compound & symmetry & system & method & remark & result & lab value \\
\hline
Cd2GeSiO6 & R3 & - & SevenNet-0 (machine-learned potential) & - & single-crystal elastic constant C44 26.06 GPa; Poisson's ratio (Voigt–Reuss–Hill average) 0.360; longitudinal wave speed c$_L$ in a polycrystal 5.874 km s⁻¹; S-wave velocity of the polycrystalline material 2.746 km s⁻¹; elastic-constant Debye temperature T$_D$ 410.5 K & - \\
NbMoTe$_4$ & P-6m2 & +1.2% biaxial strain in the (0001) plane & rev-vdW-DF2 & - & atomic volume 26 Å³ per atom & - \\
β-TaNO & - & -4.5% biaxial strain in the (001) plane & HSE06@PBE & - & computed minimum direct energy gap 2.912 eV & unstrained TaNO (P21/c): smallest direct gap = 2.67 eV (powder, optical) \\
BaFCl & P4/nmm & +0.75% biaxial strain in the (001) plane & DFT-PBEsol & - & unit-cell parameter a 4.373 angstrom; c 7.097 angstrom; density 4.692 g cm⁻³; mean nearest-neighbour distance 2.802 angstrom; minimum distance from Ba to its nearest neighbors 2.626 angstrom; d$_{max}$ from Ba to its first coordination shell 2.626 angstrom & unstrained BaFCl (P4/nmm): a = 4.416, c = 7.248 Å (diffraction); unstrained BaFCl (tetragonal, P4/nmm): density = 4.51 g/cm³ (291 K) \\
InGa$_5$Te$_6$ & - & atomically thin sheet, -2.4% biaxial strain in its plane & DFT (r2SCAN) & - & mean nearest-neighbour distance 2.569 angstrom; z$_{max}$ − z$_{min}$ of the atomic positions 5.684 angstrom; minimum distance from In to its nearest neighbors 2.595 angstrom; d$_{max}$ from In to its first coordination shell 2.814 angstrom & - \\
PbTi$_2$SnO$_6$ & P4/mmm & at 6 GPa & hybrid DFT (HSE06) & - & computed minimum direct energy gap 2.224 eV & - \\
TlGaBi$_2$ & P4/mmm & - & LAK & - & density of states within about 0.2 eV of the Fermi energy 0.479 states/eV per atom & - \\
InGaAl2O6 & R3 & - & SevenNet-0 (machine-learned potential) & - & bulk modulus B$_0$ 184 GPa & - \\
PbBrI & - & sheet & HSE06@PBE & doubtful & ionization energy 7.2 eV & - \\
IrCuAl$_6$ & P-6m2 & at 5 GPa & revTPSS & - & computed band gap 0.0 eV & - \\
GaVSe$_4$ & Cmmm & - & DFT-PBEsol & - & E$_f$ -0.3 eV per atom & - \\
HgZnSTe & P-4m2 & - & Stillinger-Weber (force field) & - & single-crystal elastic constant C44 27.97 GPa; Poisson's ratio (Voigt–Reuss–Hill average) 0.349; longitudinal wave speed c$_L$ in a polycrystal 3.814 km s⁻¹; S-wave velocity of the polycrystalline material 1.837 km s⁻¹; elastic-constant Debye temperature T$_D$ 206.5 K & - \\
Hf4ZrC2N3 & Imm2 & - & MACE-MPA-0 (machine-learned potential) & without LO-TO splitting & ω$_{max}$(Γ) 545 cm^-1 & - \\
YAlTaNbO$_8$ & P2 & +2% uniaxial strain along [010] & DFT-PBE & - & m$_e$* 2.89 m_0 & - \\
B$_2$AsSb & Pmm2 & - & SevenNet-0+D3(BJ) (machine-learned potential) & - & E$_f$ 0.1 eV per atom & - \\
alpha-MnTe & P63/mmc & spins alternating (0001) planes & DFT-PBE & - & magnetic moment 0.0 Bohr magnetons per atom & - \\
Ni$_4$Ag$_5$Sn$_3$ & P3m1 & at 6 GPa & DFT-PBEsol & - & atomic volume 15 Å³ per atom & - \\
CePtGa$_3$ & I-4m2 & - & WC & - & E$_f$ -0.7 eV per atom & - \\
CsTlCl$_3$ & Fm-3m & - & DFT (r2SCAN) & - & atomic volume 35 Å³ per atom & - \\
ZnSnSeTe & R3m & - & PET-OMat-S (machine-learned potential) & - & single-crystal elastic constant C11 58.48 GPa; single-crystal elastic constant C12 27.50 GPa; single-crystal elastic constant C13 3.47 GPa; single-crystal elastic constant C33 4.39 GPa; single-crystal elastic constant C44 -3.55 GPa & - \\
Rb$_2$LiFe$_3$F$_{12}$ & C2/m & - & PBE+U & - & largest on-site spin moment 4.420 Bohr magnetons & - \\
InGa$_2$As$_2$Bi & P3m1 & - & PET-OMAD-S (machine-learned potential) & - & atomic volume 27 Å³ per atom & - \\
CdHgZnTe$_3$ & P3m1 & -2.4% biaxial strain in the (0001) plane & DFT-PBEsol & - & lowest q = 0 optical phonon frequency ν$_{opt}$ (minus sign if imaginary) 22.08 cm^-1 & - \\
PtSb & Fm-3m & - & DFT (r2SCAN) & - & E$_f$ -0.3 eV per atom & PtSb (P63/mmc): formation enthalpy = -105 kJ/mol (298.15 K, direct synthesis calorimetry) \\